Calculated properties

Calculations on HfTa2MoW2C6 in Pm with PBEsol yield a crystal density of 13.83 g/cm³, an average nearest-neighbor distance of 2.166 Å, a cell length a of 5.402 Å, a cell length b of 3.121 Å, a cell parameter along the c axis of 7.664 Å and a β (conventional cell) of 90.38 degrees.
Calculations on NiAl6(11-20) in R-3m, #166 (4.2 Å thick) with PBEsol yield an E_surf of 1.34 J/m^2.
Calculations on Li6VPO8 in Pm with PBEsol (remark: doubtful) yield an electron effective mass m* of 7.12 m₀.
With SevenNet-l3i5 (machine-learned potential), we obtain for Mg2SnS3 in Immm, #71 an E_form of -1.01 eV atom⁻¹.
With PW91, we obtain for neutral hydrogen in an interstitial position in TaSiC2 in R3m, #160 (28-atom supercell, referenced to the pure elements) (remark: doubtful: it includes the strain energy of another functional's geometry) an energy of formation of 0.30 eV.
Calculations on Rb2LiAu3 in P-3m1, #164 with r2SCAN+SOC (remark: doubtful: the gap is so narrow that the bands may be inverted) yield a harmonic mean of the directional hole effective masses of 0.679 m₀.
With PBE, we obtain for AgInSn(11-20) in P3m1, #156 (8.5 Å thick) a work function of 4.07 eV.
Calculations on antimony at the selenium position (site 2 of 4) in MoWSe4 in P-3m1, #164 (site fraction 1/24) with PBE+D3(BJ) yield a cell length a of 3.287 Å, an average distance from the dopant site to its 3 nearest neighbors of 2.744 Å and a ΔV/V (per-atom volumes) of 0.534 %.
With PBE, we obtain for LaTiO3 in I4/mcm, #140 a cell length a of 5.546 Å, a cell parameter along the c axis of 8.023 Å, a crystal density of 6.319 g/cm³, an average nearest-neighbor distance of 2.110 Å and an average distance from Ti to its 6 nearest neighbors of 2.003 Å.
With PBE+D3(BJ), we obtain for NbSnPtS6 in Cm, #8 a cell volume per atom of 19.9 A^3/atom.
With PBE, we obtain for D022 NbPd3 in I4/mmm, #139 (remark: doubtful: it includes the strain energy of another functional's geometry) an E_form of -0.42 eV atom⁻¹.
Calculations on Ge2N2O(110) in Cmc2_1, #36 (14.8 Å thick) with vdW-DF-cx yield a computed energy gap of 2.03 eV.
Calculations on thortveitite-type In2Ge2O7 in C2/m with PBE yield an E_form of -1.62 eV atom⁻¹.
With revPBE, we obtain for ScInN2 in P4/mmm, #123 a computed energy gap of 0.78 eV.
With PBE, we obtain for the (010) surface of Ga3AsSb2 in Imm2 (12.7 Å film) (remark: doubtful: it includes the strain energy of another functional's geometry) an E_surf of 0.44 J/m^2.
Calculations on pyrite-type ZnSe2 in Pa-3, #205 with PBE yield a computed energy gap of 0.75 eV.
With PBEsol, we obtain for an atomically thin sheet of HfSn3Se3S5 an EA of 5.82 eV.
Experiment gives SnS2 (CdI2 type (C6), P-3m1) a smallest direct gap of 2.88 eV (direct transition, optical absorption). Calculations on 4H-SnS2 in P63mc with revPBE+D3(BJ) yield a computed min. direct gap of 1.298 eV.
Calculations on an atomically thin sheet of BN in Fmm2, #42 (4 monolayers) with optB88-vdW yield an IP of 5.95 eV.
Calculations on MgAl2TiN4 in P-6m2, #187 with PBEsol yield a crystal density of 3.496 g/cm³, an average nearest-neighbor distance of 1.932 Å, a cell length a of 3.330 Å, a cell parameter along the c axis of 9.007 Å and an average distance from Al to its 4 nearest neighbors of 1.955 Å.
Measurements on GdPd2P2 (I4/mmm) find a = 4.081, c = 9.858 Å (ThCr2Si2 type, X-ray powder diffraction). With PBE, we obtain for GdPd2P2 in I4/mmm, #139 a cell length a of 4.121 Å and a cell parameter along the c axis of 9.941 Å.
With PBE0, we obtain for lead at the aluminum position in AlBN2 in Pmc2_1, #26 (site fraction 1/8) a computed max. energy gap near E_F of 2.212 eV, a computed HOMO-LUMO gap of 1.785 eV, a net μ_spin per cell of 1 μB and a max. atomic spin moment m_s of 0.194 μB.
In experiments on undoped GaN (wurtzite, P63mc), the band gap is 3.5 eV. Calculations on the neutral nitrogen vacancy in GaN (periodic cell with 36 atoms) with PBE yield a computed max. energy gap near E_F of 2.053 eV and a computed HOMO-LUMO gap of 0.000 eV.
As measured, ZnTe (P63mc) has a band gap of 2.3 eV (nanostructure, micro-photoluminescence of single nanowires at room temperature). With PBEsol, we obtain for hexagonal ZnTe in P6_3mc, #186 a computed max. energy gap near E_F of 1.262 eV and a computed HOMO-LUMO gap of 1.262 eV.